We ran PET-MAD-S 1.6 (machine-learned potential) on rock-salt rubidium chloride (biaxially strained by +1.5% in the (001) plane) and found that its average volume per atom is 37.1 Å3/atom. Experimentally, unstrained RbCl (Fm-3m) has a volume of 35.63 Å³/atom (diffraction). We ran GFN1-xTB (tight binding) on In3Ga2AlP6 (C2, no. 5) and found that its average volume per atom is 23.9 Å3/atom. We ran GGA-PBE on Pd3Ni4 (R-3m, no. 166) (NM calculation) (remark: doubtful: it includes the strain energy of another functional's geometry) and found that its relative energy E_rel (FM-initialized state taken as zero) is 88.05 meV per Ni atom. When lutetium(III) telluride (R-3c, no. 167) is calculated with TPSS (remark: doubtful: the result may have an error that comes from the set-up or the analysis), the average volume per atom is 30.8 Å3/atom. When ZnAl6SnN8 (Pm, no. 6) is calculated with HSE06@PBE, the calculated energy gap is 3.60 eV. When Ti4NbN5 (I4/m, no. 87) (biaxially strained by -3% in the (001) plane) is calculated with r2SCAN meta-GGA, the calculated energy gap is 0.00 eV. We ran MACE-MPA-0+D3(BJ) (machine-learned potential) on CaAl2HfO6 (R32, no. 155) (remark: without LO-TO splitting) and found that its top zone-centre optical mode is 801 cm⁻¹. When Li2BiSbS6 (R-3, no. 148) is calculated with GGA-PBE, the DOS within ~0.2 eV of EF is 0.645 states/eV per atom. We ran GGA-PBEsol on InAlO3 (R3m) (-3% biaxial strain in the (11-20) plane, other dimensions held) (remark: doubtful) and found that its hole eff. mass (directional harmonic avg.) is 1.556 m_0. When ordered CsAuBr2.5Cl0.5 (Fmm2, no. 42) is calculated with HSE06@PBE, the calculated energy gap is 1.31 eV. We ran r2SCAN meta-GGA on YSc2InN4 (Pmm2) (-1% biaxial strain in the (001) plane) and found that its maximum first-shell In–neighbour separation r_max is 2.421 Å and its εzz (z normal to the (001) plane) is 0.560 %. When LiNbO3-type ZnSnO3 (R3c) is calculated with MACE-MPA-0 (machine-learned potential), the average volume per atom is 11.7 Å3/atom. When BaSrTiPbO6 (Pmm2, no. 25) is calculated with HSEsol, the calculated energy gap is 2.68 eV. When MgGe2TeO6 (Fm-3m, no. 225) is calculated with RPBE, the CBM effective mass is 0.33 m_0. We ran PET-OMat-S (machine-learned potential) on HfW2CN2 (P3m1, no. 156) (at 9 GPa) and found that its average volume per atom is 10.6 Å3/atom. When Ti3Nb2VN6 (Amm2) is calculated with GGA-PBEsol (remark: doubtful: it includes the strain energy of another functional's geometry), the ΔHf is -1.77 eV per atom. When Al4SbAs3 (P3m1) is calculated with r2SCAN meta-GGA, the average volume per atom is 24.5 Å3/atom. When ordered Sn0.5Ge0.5 (P6_3/mmc, no. 194) is calculated with GGA-PBEsol (remark: doubtful: it relaxed to a cell whose proportions differ from the given one's by over 8%), the DOS within ~0.2 eV of EF is 0.535 states/eV per atom and the ΔE (vs. R-3m phase) is 30.60 meV per atom. We ran GGA-PBE on PbZn4Se5 (I4/mmm, no. 139) (at 1.5 GPa) and found that its relative volume change is -2.441 %. We ran PET-MAD-S 1.6 (machine-learned potential) on Ti3Al5 (Pmmm, no. 47) (biaxially strained by +3% in the (010) plane) and found that its average volume per atom is 16.5 Å3/atom. When YNbCoAu (Amm2, no. 38) (at 6 GPa) is calculated with r2SCAN meta-GGA, the maximum first-shell Co–neighbour separation r_max is 2.716 Å and the relative volume change is -4.622 %. We ran SCAN on delafossite CuInO2 (R-3m) and found that its calculated min. direct gap is 1.170 eV. When cubic K2PtBr6 (Fm-3m) is calculated with GW (G0W0 from PBEsol), the calculated energy gap is 2.88 eV. When CoNi7Ge4Si4 (Pm, no. 6) (biaxially strained by -2% in the (010) plane) is calculated with r2SCAN meta-GGA, the maximum first-shell Si–neighbour separation r_max is 2.740 Å and the εzz (z normal to the (010) plane) is 2.480 %. We ran r2SCAN+D3(BJ) on ordered Ba0.5Sr0.5TiO3 (P4mm, no. 99) (uniaxial strain ε = +1.2% along [100]) (remark: without LO-TO splitting) and found that its top zone-centre optical mode is 775 cm⁻¹. We ran PET-OMat-S (machine-learned potential) on W3SiC4 (P-43m, no. 215) and found that its K0 is 235 GPa. When TaCrSiC (P-3m1, no. 164) (at 15 GPa) is calculated with GGA-PBEsol, the DOS within ~0.2 eV of EF is 0.667 states/eV per atom. We ran rSCAN on ordered In0.5Ga0.5N (P6_3mc, no. 186) (at 2 GPa) and found that its CBM effective mass is 0.10 m_0. We ran HSE06@PBE on ordered Ba0.5Sr0.5CaSn (Pmn2_1, no. 31) (+3.6% shear deformation between [001] and [100]) and found that its calculated energy gap is 0.58 eV. When Sr2RuNbO6 (I4/m, no. 87) (biaxially strained by -4.5% in the (001) plane) is calculated with GGA-PBE, the εzz (z normal to the (001) plane) is 3.888 %. We ran GGA-PBE on Ba3ZnP2Se (P4/mmm) and found that its calculated density is 4.237 g/cm3, its mean NN distance is 2.795 Å, its unit cell dimension a is 4.692 Å, its c-axis lattice parameter is 11.01 Å and its average distance from the Se site to its 6 nearest neighbors is 3.280 Å. When Ba2SrTi3O9 (P4mm) (+0.8% biaxial strain in the (001) plane) is calculated with rigid-ion Morse (force field) (remark: doubtful), the strain-induced change in total energy is 1.090 meV per atom and the mean biaxial stress (tension positive) is 1.720 GPa.